DFT results

compound  symmetry  case  experimental value  method  remark  volume [Å³ per atom]
Ca2TiSnO6  P4/mmm  -  -  SevenNet-l3i5 (machine-learned potential)  -  13
TiMoAl2  Pmmm  at 3 GPa  -  DFT-PBE  -  15
Al1 Ga1 O6 Rb6  Cm, no. 8  -  -  DFT-PBE  -  21
orthorhombic perovskite YScO₃  -  -  -  DFT-PBE  -  13
AgCuAl  I4mm  -  -  PET-OMat-S (machine-learned potential)  -  15
As2 In4 N1 P1  Cm, no. 8  -  -  DFT-PBEsol  -  24
Ge2 Hf1 O6 Sn1  P4/mmm, no. 123  -  -  DFT-PBE  -  14
B6 La1  Pm3̄m, no. 221  -  volume = 10.26 Å³/atom (diffraction)  DFT-PBEsol  -  10
In1 Te1  C2/m, no. 12  -  In1 Te1 (Fm-3m): volume = 29.22 Å³/atom (diffraction)  PET-MAD-S 1.6+D3(BJ) (machine-learned potential)  doubtful: it relaxed to a cell whose proportions differ from the given one's by over 8%  32
N1 Ti1  P6₃/mmc, no. 194  -  N1 Ti1 (Fm-3m): volume = 9.51 Å³/atom (diffraction)  MEAM (force field)  -  10
Pd  -  -  volume = 14.71 Å³/atom (diffraction)  TPSS  -  15
As1 Li1 O3  R3m, no. 160  -  As1 Li1 O3 (R-3): volume = 9.48 Å³/atom (diffraction)  PBE+D3  -  14
Ge2 Si1 Ta1  R3m, no. 160  -  -  DFT-PBE  -  23
Br1 Cl1 H2 Sr2  P4mm, no. 99  -  -  PET-OMAD-S (machine-learned potential)  -  20
Se4 Te1 Zn5  I4̄m2, no. 119  under biaxial strain of -1% in the (100) plane  -  SevenNet-0 (machine-learned potential)  -  24
C2 Cu1 Ga1 O6  R3̄, no. 148  -  -  DFT-PBE  -  10
Ge2 O6 Sn1 Zr1  R3m, no. 160  under biaxial strain of +1% in the (101̄0) plane  -  DFT (LDA)  -  14
HfTiN2  P-6m2  -  -  PET-OMAD-S (machine-learned potential)  -  10
F1 Hf1 In1 N2  P6̄m2, no. 187  -  -  PET-MAD-S 1.6 (machine-learned potential)  -  14
Co2 Fe1 Mn1 Ni4  Pmm2, no. 25  +1.2% [001] uniaxial strain  -  DFT-PBEsol  -  11
cinnabar-type HgO  -  +0.75% [11̄00] uniaxial strain  unstrained HgO (Imm2): volume = 16.13 Å³/atom (diffraction)  PBEsol+D3(BJ)-ATM  -  16
Cl2 Li1 N2 Sc1  P2₁/c, no. 14  -  -  DFT-PBE  -  20
Pd1 Se1 Te1  C2/m, no. 12  -1.5% [010] uniaxial strain  -  PET-OMat-S (machine-learned potential)  -  23
tetragonal ZrO₂  -  pressurized to 7.5 GPa  ZrO2 (P42/nmc) at ambient pressure: volume = 11.13 Å³/atom (diffraction)  DFT-PBE  -  11
Ag1 Bi1 Cr1 Mo1 O8  I4̄, no. 82  under biaxial strain of -2% in the (110) plane  -  CHGNet 0.3.0 (machine-learned potential)  -  13
Hf₂InC MAX phase  P6₃/mmc, no. 194  -  -  DFT-PBE  -  18
Nb4 Pb3 S16 Sr3  C2/m, no. 12  -  -  PET-OMAD-S (machine-learned potential)  -  26
B2 TiRu  Pm3̄m, no. 221  -  volume = 14.47 Å³/atom (diffraction)  DFT-PBE  -  15
cubic AlP  -  under biaxial strain of -1.2% in the (110) plane  -  SevenNet-l3i5+D3(BJ) (machine-learned potential)  -  20
Rh1 Te2  Pnnm, no. 58  -  Rh1 Te2 (Pa-3): volume = 22.27 Å³/atom (diffraction)  DFT-PBEsol  -  23
C1 Pt1 Si1 Sn1  R3m, no. 160  pressurized to 16 GPa  -  r²SCAN+rVV10  -  14
TiVP2  Imm2  +0.8% biaxial strain in the (010) plane  -  DFT (LDA)  -  14